Simulation summary

r²SCAN gives MnPdAl2 (P4/mmm) an ωp of 6.55 eV, a √⟨v_F²⟩ of 7.57 ×10⁵ m/s, a ρλ of 9.48 ×10⁻¹⁶ Ω m², a minimum unscreened plasma frequency of 6.21 eV, a largest principal value of ωp of 7.18 eV and a product of resistivity and electron mean free path along the most favourable axis of 7.74 ×10⁻¹⁶ Ω m².

r²SCAN gives LaYPd2 (#11) a PDOS(EF) of lanthanum 5d orbitals per eV per atom of La of 1.00, a PDOS(EF) of lanthanum 4f orbitals per eV per atom of La of 0.090, a PDOS(EF) of yttrium 4d orbitals per eV per atom of Y of 0.77 and a PDOS(EF) of palladium 4d orbitals per eV per atom of Pd of 0.11.

r²SCAN gives BaWN3 (P2) a formation energy relative to the convex hull of 86 meV per atom, an E_coh of 5.62 eV atom⁻¹, a ρ of 6.50 g/cm3 and a formation enthalpy with spin-orbit coupling of -0.733 eV atom⁻¹.

r2SCAN+rVV10 predicts that KPbPS4 (P21/m) has an average net Bader charge per K atom of 0.85 e, an average net Bader charge per Pb atom of 1.16 e, an average net Bader charge per P atom of 1.62 e and an average net Bader charge per S atom of -0.91 e.

r²SCAN predicts that Ba3YIr2O9 (P-3m1) has a volume of 14.0 Å^3/atom. Experimentally, Ba3YIr2O9 (P63/mmc) has a volume of 14.62 Å³/atom (diffraction).

r²SCAN predicts that TiNbPdZn (#99) has a net spin moment of 0.13 μ_B/atom.

r²SCAN gives GdScZn4 (#191) a PDOS(EF) of gadolinium 5d orbitals per eV per atom of Gd of 1.19, a PDOS(EF) of gadolinium 4f orbitals per eV per atom of Gd of 0.030, a PDOS(EF) of scandium 3d orbitals per eV per atom of Sc of 0.95 and a PDOS(EF) of zinc 3d orbitals per eV per atom of Zn of 0.011.

r²SCAN gives LaCuNb2O7Br (#123) a me* of 1.60 m₀.

r2SCAN+rVV10 gives In6SnBi2 (#38) a shortest In–Sn distance of 3.03 Å, a shortest In–Bi distance of 3.07 Å and a shortest In–In distance of 3.18 Å.

r2SCAN+rVV10 gives RbPd2Se3 (R-3m) a volume of 25.9 Å^3/atom.

r²SCAN predicts that CaFe2Al2B (#123) has an absorption cross section per unit volume of a small sphere in water from 400 to 700 nm of 18 μm²/μm³ and an absorption cross section per unit volume of a small sphere in water from 700 to 1350 nm of 6.9 μm²/μm³.

r2SCAN+rVV10 gives Sr2AgAu3Bi4 (#115) a lightness in the CIE L*a*b* color space of 76, an a* (CIELAB colour) of 1, a CIE 1976 b* coordinate of 1 and a chroma C* of 2.

r²SCAN gives Mg3Ni2IrIn3 (#189) a ΔEf of -0.19 eV atom⁻¹.

r²SCAN gives Mn3Ni (#194) an average net Bader charge per Mn atom of 0.26 e and an average net Bader charge per Ni atom of -0.79 e.

r²SCAN predicts that LaIr6Sn4 (#187) has an interband ε2 at 0.5 eV of 32, an interband ε2 at 0.75 eV of 38, an interband ε2 at 1 eV of 32, an interband ε2 at 1.25 eV of 25, an interband ε2 at 1.5 eV of 26 and an interband ε2 at 2 eV of 22.

r2SCAN+rVV10 gives Nb2VTe4Se2 (P3m1) a spontaneous magnetization of 0.14 T and a spin polarisation at the Fermi level of 27 %.